First-principles data

crystal	symmetry	case	experiment	theory	remark	result
SrGeSSe	P4/mmm, #123	-	-	PET-OMat-S (machine-learned potential)	-	shear modulus (Hill average) 28.32 GPa; Young's modulus (Hill average) 71.64 GPa; elastic constant C11 82.70 GPa; elastic constant C12 40.61 GPa; elastic constant C13 20.86 GPa; elastic constant C33 129.2 GPa
CF4 phase II	-	under 1 GPa	-	HSE06+D3	-	calculated smallest direct gap 12.15 eV
1T-MoTe2	P-3m1, #164	-	MoTe2 (P21/m): formation enthalpy = -84 kJ/mol (powder, 298.15 K, quoted from O'Hare and Hope)	r2SCAN+rVV10	-	formation energy -0.1 eV per atom
La2InFeO6	R-3, #148	cell parameters taken from La2GaFeO6	-	SevenNet-l3i5 (machine-learned potential)	without LO-TO splitting	highest zone-center phonon frequency 819 cm⁻¹
Rb2TeO4	I4/mmm, #139	-	-	MACE-MPA-0 (machine-learned potential)	-	elastic constant C44 18.41 GPa; Poisson's ratio (Hill average) 0.246; longitudinal speed of sound in a polycrystal 4.444 km/s; transverse speed of sound in a polycrystal 2.580 km/s; elastic Debye temperature 330.6 K
Y4Bi3Sb	Cmmm, #65	-	-	DFT (PBEsol)	-	formation energy -1.0 eV per atom
YInO3	Pnma, #62	+2.25% shear, axes [001] and [010]	-	HISS	-	calculated smallest direct gap 5.186 eV
MnSnF6	P-1	on the lattice of CuSnF6	-	HSE06 hybrid DFT	-	mean distance to the nearest neighbour 1.976 Å; mean distance from the Mn site to its 4 nearest neighbours 2.063 Å
LaGaSiN	P4/nmm, #129	-	-	optB88-vdW	-	formation energy -0.7 eV per atom
RbNiSbF6	P3, #143	-	-	HSE06 hybrid DFT	-	calculated band gap 5.2 eV
ordered MgSe0.5Te0.5	P3m1, #156	-	-	DFT (PBEsol)	-	volume 30 Å³ per atom
TaPd2Pt	P4/mmm	-	-	DFT (PBEsol)	-	elastic constant C13 200.2 GPa; elastic constant C33 331.1 GPa; elastic constant C44 67.29 GPa; Poisson's ratio (Hill average) 0.377; longitudinal speed of sound in a polycrystal 4.601 km/s; transverse speed of sound in a polycrystal 2.042 km/s
CsAuF6	R-3m, #166	+1% biaxial strain parallel to (0001), zero out-of-plane strain	-	DFT (PBEsol)	-	lowest optical phonon at the zone centre (negative if imaginary) -46.18 cm⁻¹
BAl4As4Sb	I-4m2, #119	-	-	PET-MAD-S 1.6 (machine-learned potential)	-	volume 22 Å³ per atom
BaMg4Sn2Si	P4/mmm	on the lattice of BaMg4Ge2Si	-	HSE06 hybrid DFT	-	density of states within about 0.2 eV of the Fermi level 0.136 states/eV per atom
AgCuAl2Se4	I-42m	-	-	DFT (PBEsol)	-	elastic constant C13 57.84 GPa; elastic constant C33 87.33 GPa; elastic constant C44 28.74 GPa; Poisson's ratio (Hill average) 0.353; longitudinal speed of sound in a polycrystal 4.439 km/s; transverse speed of sound in a polycrystal 2.114 km/s